Calculated properties

When Cd2MgSSe2 (Imm2) is calculated with DFT (r2SCAN), the Voigt–Reuss–Hill shear modulus is 16.64 GPa, the Hill Young's modulus EH is 45.24 GPa, the ν_VRH is 0.360, the longitudinal sound velocity vl (polycrystalline) is 4.083 km s⁻¹ and the aggregate shear-wave velocity VS is 1.912 km s⁻¹.
We ran DFT-PBEsol on L12 Al3Pu (+1.5% (001) biaxial strain) and found that its ρ is 7.095 g cm⁻³, its mean nearest-neighbour (NN) spacing is 2.985 Å, its minimum first-shell distance around Al is 2.985 Å, its distance from aluminum to the furthest atom in its first coordination sphere is 3.020 Å and its strain perpendicular to the (001) plane is -0.878 %. When unstrained Al3Pu (cubic, Pm-3m) is measured, the density is 6.862 g/cm³ (form stable above 1483 K, X-ray density).
We ran DFT-PBEsol on Fe5Pt4Ni (Pmmm) (+2.4% biaxial strain in the (001) plane) and found that its distance from nickel to the furthest atom in its first coordination sphere is 2.727 Å and its strain perpendicular to the (001) plane is -1.307 %.
When Ga5CoLa (P4/mmm) is calculated with MACE-MPA-0 (machine-learned potential), the V/N is 18.9 Å^3/atom.
We ran DFT-PBEsol on ZrMgLiNaSe4 (P2/m) (-1.5% uniaxial deformation along [100]) and found that its hole effective mass mh* harmonically averaged over directions is 0.397 m_0, its elastic strain energy is 1.221 meV/atom and its stress along the uniaxial loading direction (positive for tension) is -1.194 GPa.
When Al7Ni5 (Amm2) is calculated with MACE-MPA-0 (machine-learned potential), the Voigt–Reuss–Hill shear modulus is 48.42 GPa, the Hill Young's modulus EH is 128.2 GPa, the ν_VRH is 0.324, the longitudinal sound velocity vl (polycrystalline) is 6.033 km s⁻¹, the aggregate shear-wave velocity VS is 3.078 km s⁻¹ and the elastic Debye temperature θD is 436.0 K.
We ran PET-OMat-S (machine-learned potential) on Pt7Ta6 (R-3m) and found that its formation energy from the elements is -0.48 eV per atom.
We ran DFT (r2SCAN) on zinc metastannate (ZnSnO3) (R32) (lattice parameters set to ZnPbO3 values) and found that its mean nearest-neighbour (NN) spacing is 2.070 Å and its ⟨dNN⟩ (Sn site, 6-fold coordination) is 2.121 Å.
When Ga3In3P5As (P3m1) (+1% uniaxial deformation along [1-100]) is calculated with DFT (r2SCAN), the avg. transverse strain εT is -0.242 %.
We ran hybrid DFT (HSE06) on Au4V (C2/m) and found that its net magnetic moment μ is 0.00 Bohr magnetons per atom. In the lab, Au4V (Ni4Mo type, I4/m) shows a saturation moment per atom of 0.184 μB.
When purple plague (AuAl2) is calculated with r²SCAN+D3(BJ), the V/N is 17.9 Å^3/atom. Measurements on it find a volume of 18.00 Å³/atom (diffraction).
We ran GLLB-SC on calcite-type indium borate (R-3c) and found that its computed band gap is 5.25 eV. Experimentally, it has a band gap of 5.3 eV (calcite type, powder).